DFT results

formula & symmetry & experiment & theory & V/N [A^3/atom] \\
\hline
Ta₂SnO₆ & C2/m & Ta2SnO6 (Cc): volume = 12.85 Å³/atom (diffraction) & SevenNet-l3i5 (machine-learned potential) & 15 \\